NaCl-type potassium bromide by LAK → volume 35 Å^3/atom [measured: volume 35.69 Å³/atom (diffraction)]
ordered ZnS$_{0.5}$Se$_{0.5}$ in P3m1, trigonal, +1.6% biaxial strain in the (0001) plane, other dimensions held by PBEsol → lowest optical phonon frequency at Γ (imaginary shown as negative) 60.91 cm^-1